Within an estimate of Ce³⁺'s light (PBEsol ΔSCF and a learned potential's force constants, scaled to measurement), tetragonal Sr2MgGe2O7 (P-42_1m, No. 113) is found to have an estimated energy of Ce³⁺'s 5d-4f emission of 3.27 eV.
{Lu12}[Al8](Al12)O48:Ce was studied in GGA-PBEsol, where its lattice constant of the host equals 11.835 Å.
tetragonal Eu2TeF2 (I4/mmm, No. 139) was studied in r²SCAN, where its elongation of the equilibrium shape equals 1, its flatness of the equilibrium shape equals 1.13, its mean surface energy of the equilibrium shape equals 0.54 J/m², its formation energy of a 5 nm particle equals -3.140 eV per atom and its sphericity of the equilibrium shape equals 0.92.
Within r²SCAN+rVV10, tetragonal RbAcRh4As4 (P4/mmm, No. 123) is found to have a formation energy of -0.81 eV per atom.
rhombohedral TiNbPt8 (R-3m, No. 166) was studied in r²SCAN, where its net magnetic moment equals 0.00 μB per atom.
monoclinic Pb(HF)(AsF6)2 (P2_1/c, No. 14) was studied in HSE, where its calculated band gap equals 7.29 eV.
H–Ge1Si1–CH3 (ε = −3%, p_s = 1.65×10¹³ cm⁻²) was studied in Quantum ESPRESSO (PBE, charged gate), where its Stark shift of the gap equals 62 meV.
orthorhombic La2ScRh3 (Immm, No. 71) was studied in r²SCAN, where its formation energy equals -0.78 eV per atom.
Within HSE, cubic Cs2LiAlCl6 (Fm-3m, No. 225) is found to have a calculated band gap of 5.39 eV.
C-face 3C-SiC(111) with 1/3 ML each of CN, F and P under +2.5% strain was studied in HSE, where its ionisation potential equals 9.80 eV and its electron affinity equals 7.74 eV.
Within r²SCAN, Y3IrPt2Sn3 (P-62m) is found to have a formation energy of -1.13 eV per atom.
orthorhombic Al2TeSe2 (Cmc2_1, No. 36) was studied in r²SCAN+rVV10, where its formation energy equals -0.81 eV per atom.
Within r²SCAN, tetragonal PdAgH (101) (P4/mmm, No. 123) is found to have a work function of 4.92 eV.
monoclinic SrCeCu2O4 (C2/c, No. 15) was studied in HSE, where its calculated band gap equals 2.71 eV.
Within r²SCAN+rVV10, tetragonal Ba3In2O5Cl2 (I4/mmm, No. 139) is found to have a volume of 18.6 Å³ per atom. When it is measured, the volume is 18.64 Å³/atom (diffraction).
Within GGA-PBE, cubic SrPd3 (Pm-3m, No. 221) is found to have a formation energy of -0.35 eV per atom.
4H-Ge (P63/mmc) was studied in r²SCAN+rVV10, where its net magnetic moment equals 0.00 μB per atom.
Within r²SCAN, cubic VGa4 (110) (Im-3m, No. 229) (alternate slab termination) is found to have a surface energy of 1.10 J/m².
Within vdW-DF-cx, monoclinic TiSe3 (P2_1/m, No. 11) is found to have a density of 5.25 g/cm³, an energy above competing phases of 170 meV/atom and a states at Fermi level of 0.50 per eV per atom.
tetragonal Pd9Tl2Pb (P4/mmm, No. 123) was studied in r²SCAN, where its formation energy equals -0.24 eV per atom.
Within a learned potential, on slabs that it relaxed and DFT didn't, MgZr (P-3m1) (face: (0 0 1)) is found to have a mean surface energy of the equilibrium shape, from slabs that a learned potential relaxed and DFT didn't of 1.13 J/m², a share of the equilibrium shape on its main form of face, from slabs that a learned potential relaxed and DFT didn't of 34 %, a flatness of the equilibrium shape, from slabs that a learned potential relaxed and DFT didn't of 1.5, an elongation of the equilibrium shape, from slabs that a learned potential relaxed and DFT didn't of 1, a sphericity of the equilibrium shape, from slabs that a learned potential relaxed and DFT didn't of 0.91 and a share of the equilibrium shape on {001}, from slabs that a learned potential relaxed and DFT didn't of 34 %.
tetragonal Ba2CuMoO6 (I4/mmm, No. 139) was studied in r²SCAN+U, where its density equals 6.57 g/cm³ and its energy above competing phases equals 17 meV/atom.
Within r²SCAN, monoclinic ScOF (P2_1/c, No. 14) is found to have a formation energy of -4.08 eV per atom.
Within GGA-PBE, orthorhombic K2Th5Si12 (001) (Immm, No. 71) is found to have a work function of 1.53 eV.
tetragonal Mg2Rh2Al (I4/mmm, No. 139) was studied in r²SCAN, where its net magnetic moment equals 0.00 μB per atom.
Within r²SCAN, rhombohedral SrNb2O3(PO4)2 (R32, No. 155) is found to have a net magnetic moment of 0.00 μB per atom.
Na2BaMgV2O8 (P-3m1) was studied in PBE0, where its calculated band gap equals 6.17 eV.
Within VASP (PBEsol with hybrid band edges), GaAs:Be (N_Be = 10^17.6 cm⁻³, T_growth = 600 °C, anion share = 1) (remark: in holes, at the solubility limit) is found to have a log10 of the doping limit per cm³ of 19.28.
cubic Rb2NiF6 (Fm-3m, No. 225) was studied in r²SCAN+U, where its volume equals 16.5 Å³ per atom. Experimentally, it has a volume of 16.83 Å³/atom (diffraction).
zincblende ZnPo (331) was studied in r²SCAN+rVV10 (remark: may be polar), where its surface energy equals 0.48 J/m².
Within r²SCAN+rVV10, BaSrScAlPo5 (Cmc21) is found to have a density of 6.96 g/cm³, an energy above competing phases of 19 meV/atom and a cohesive energy of 3.90 eV/atom.
The (0001) surface of Li2TiTeO6 (R-3) was studied in r²SCAN, where its surface energy equals 0.28 J/m².